{"formula": "tetragonal PtCo₆Mn", "sg": "P4/mmm", "case": "biaxial ε_∥ = -0.75%, (100) plane", "xc": "r2SCAN", "density of states within about 0.2 eV of the Fermi level [states/eV per atom]": 0.817, "spin polarisation near the Fermi level [%]": -61.93, "largest spin moment on one atom [μB]": 3.222}
{"formula": "hexagonal ReZrS₄", "sg": "P6̄m2", "case": "(0001)-plane biaxial strain: +1%, cell clamped out of plane", "xc": "vdW-DF", "density of states within about 0.2 eV of the Fermi level [states/eV per atom]": 0.499}
{"formula": "monoclinic ZnNa₆Ge₂", "sg": "C2/m", "xc": "PBEsol", "density of states within about 0.2 eV of the Fermi level [states/eV per atom]": 0.097}
{"formula": "ZrMoN2", "sg": "P4/mmm", "case": "on the lattice of ZrTiN2", "xc": "PBE", "density of states within about 0.2 eV of the Fermi level [states/eV per atom]": 0.661, "mean Fermi velocity [10⁵ m/s]": 5.059}
{"formula": "nisbite (nickel diantimonide)", "xc": "vdW-DF-C09", "density of states within about 0.2 eV of the Fermi level [states/eV per atom]": 0.423}
{"formula": "hexagonal SnSSe", "sg": "P6₃mc", "case": "lattice fixed to that of MoSSe", "xc": "r2SCAN+rVV10", "remark": "doubtful", "density of states within about 0.2 eV of the Fermi level [states/eV per atom]": 0.485}
{"formula": "orthorhombic Al₂Ta", "sg": "Cmmm", "xc": "PBE", "density of states within about 0.2 eV of the Fermi level [states/eV per atom]": 0.459}
{"formula": "rhombohedral Ti₂Hf₂N₃", "sg": "R3m", "case": "lattice fixed to that of Hf₂Zr₂N₃", "xc": "LDA", "density of states within about 0.2 eV of the Fermi level [states/eV per atom]": 0.704}
{"formula": "hexagonal ZrVSe₄", "sg": "P6̄m2", "case": "lattice fixed to that of VReSe₄", "xc": "LDA", "density of states within about 0.2 eV of the Fermi level [states/eV per atom]": 0.628, "spin polarisation near the Fermi level [%]": -9.46, "largest spin moment on one atom [μB]": 0.517}
{"formula": "orthorhombic MoW₄Nb₃", "sg": "Cmm2", "case": "biaxial ε_∥ = -2%, (001) plane", "xc": "LAK", "density of states within about 0.2 eV of the Fermi level [states/eV per atom]": 0.565}
{"formula": "Li2RhGa", "sg": "F-43m", "xc": "PBE", "density of states within about 0.2 eV of the Fermi level [states/eV per atom]": 0.326, "mean Fermi velocity [10⁵ m/s]": 7.868}
{"formula": "trigonal ReSSe", "sg": "P3̄m1", "case": "lattice fixed to that of WSSe", "xc": "LDA", "density of states within about 0.2 eV of the Fermi level [states/eV per atom]": 0.693}
{"formula": "rhombohedral InBNSb", "sg": "R3m", "case": "+1.5% uniaxial strain parallel to [112̄0]", "xc": "r2SCAN", "density of states within about 0.2 eV of the Fermi level [states/eV per atom]": 0.111}
{"formula": "monoclinic V₂TiHfN₄", "sg": "P2/m", "xc": "PBE", "density of states within about 0.2 eV of the Fermi level [states/eV per atom]": 0.513}
{"formula": "NbS₂ (niobium disulfide)", "case": "2D form", "xc": "PW91", "density of states within about 0.2 eV of the Fermi level [states/eV per atom]": 0.628}
{"formula": "L11 CuPt", "sg": "R3̄m", "case": "biaxial ε_∥ = -0.5%, (0001) plane", "xc": "r2SCAN", "remark": "doubtful", "density of states within about 0.2 eV of the Fermi level [states/eV per atom]": 0.382}
{"formula": "hexagonal MoN (molybdenum mononitride)", "sg": "P6₃/mmc", "case": "biaxial ε_∥ = +1.6%, (0001) plane", "xc": "PW91", "density of states within about 0.2 eV of the Fermi level [states/eV per atom]": 0.394}
{"formula": "cubic AlMoWNi", "sg": "F4̄3m", "xc": "r2SCAN", "density of states within about 0.2 eV of the Fermi level [states/eV per atom]": 0.773, "mean Fermi velocity [10⁵ m/s]": 3.189}
{"formula": "TaNbAsP", "sg": "Imm2", "case": "+6.75% shear strain between [001] and [010]", "xc": "rev-vdW-DF2", "remark": "doubtful", "density of states within about 0.2 eV of the Fermi level [states/eV per atom]": 0.113}
{"formula": "rhombohedral AlCu₂Co", "sg": "R3̄m", "xc": "LDA", "density of states within about 0.2 eV of the Fermi level [states/eV per atom]": 0.768, "mean Fermi velocity [10⁵ m/s]": 3.234, "spin polarisation near the Fermi level [%]": -47.60, "largest spin moment on one atom [μB]": 1.476}
{"formula": "Ca3Ga", "sg": "Fm-3m", "case": "at 4 GPa", "xc": "BLYP", "density of states within about 0.2 eV of the Fermi level [states/eV per atom]": 0.730, "mean Fermi velocity [10⁵ m/s]": 3.417}
{"formula": "rhombohedral Nb₄Se₃", "sg": "R3̄m", "case": "lattice fixed to that of Bi₄Se₃", "xc": "PBE", "density of states within about 0.2 eV of the Fermi level [states/eV per atom]": 0.513}
{"formula": "B2 CoFe", "sg": "Pm-3m", "case": "+2.4% uniaxial strain along [001]", "xc": "MS2", "density of states within about 0.2 eV of the Fermi level [states/eV per atom]": 0.471, "mean Fermi velocity [10⁵ m/s]": 5.268, "spin polarisation near the Fermi level [%]": -38.28, "largest spin moment on one atom [μB]": 2.959, "observed": "unstrained CoFe (Pm-3m): ordered moment 2.9 μB (for Fe, ordered alloy, neutron diffraction and magnetometer)"}
{"formula": "CdAl2SiO6", "sg": "P-6m2", "xc": "RPBE", "density of states within about 0.2 eV of the Fermi level [states/eV per atom]": 0.057}
{"formula": "trigonal PbSiCSn", "sg": "P3m1", "xc": "AM05", "density of states within about 0.2 eV of the Fermi level [states/eV per atom]": 0.327}
{"formula": "hexagonal MoTaTe₄", "sg": "P6̄m2", "case": "biaxial ε_∥ = +2.4%, (0001) plane", "xc": "LDA", "density of states within about 0.2 eV of the Fermi level [states/eV per atom]": 0.502, "energy relative to the unstrained cell [meV/atom]": 11.97, "mean in-plane stress, positive in tension [GPa]": 3.517}
{"formula": "monoclinic B₂NAs", "sg": "C2/m", "case": "(001)-plane biaxial strain: -3%, cell clamped out of plane", "xc": "vdW-DF-C09", "density of states within about 0.2 eV of the Fermi level [states/eV per atom]": 0.111}
{"formula": "cubic Al (aluminum)", "sg": "Fm3̄m", "xc": "PBEsol", "density of states within about 0.2 eV of the Fermi level [states/eV per atom]": 0.403, "mean Fermi velocity [10⁵ m/s]": 14.19}
{"formula": "cubic PtCo", "sg": "Pm3̄m", "xc": "PBE", "density of states within about 0.2 eV of the Fermi level [states/eV per atom]": 1.664, "mean Fermi velocity [10⁵ m/s]": 2.473, "spin polarisation near the Fermi level [%]": -86.54, "largest spin moment on one atom [μB]": 1.973, "observed": "PtCo (P4/mmm): ordered moment 1.7 μB (for Co, on a powder)"}
{"formula": "rhombohedral NbHfO₄", "sg": "R3̄m", "xc": "PBEsol", "density of states within about 0.2 eV of the Fermi level [states/eV per atom]": 0.998}
{"formula": "B2 cobalt aluminide", "xc": "r2SCAN+rVV10", "density of states within about 0.2 eV of the Fermi level [states/eV per atom]": 0.395, "mean Fermi velocity [10⁵ m/s]": 3.177, "shear modulus (Hill average) [GPa]": 136.2, "Young's modulus (Hill average) [GPa]": 333.8, "elastic constant C11 [GPa]": 337.6, "elastic constant C12 [GPa]": 134.6, "observed": "Young's modulus 300 GPa"}
{"formula": "trigonal Hf₂SSe₂Te", "sg": "P3m1", "case": "at p = 2 GPa", "xc": "optB86b-vdW", "density of states within about 0.2 eV of the Fermi level [states/eV per atom]": 0.215}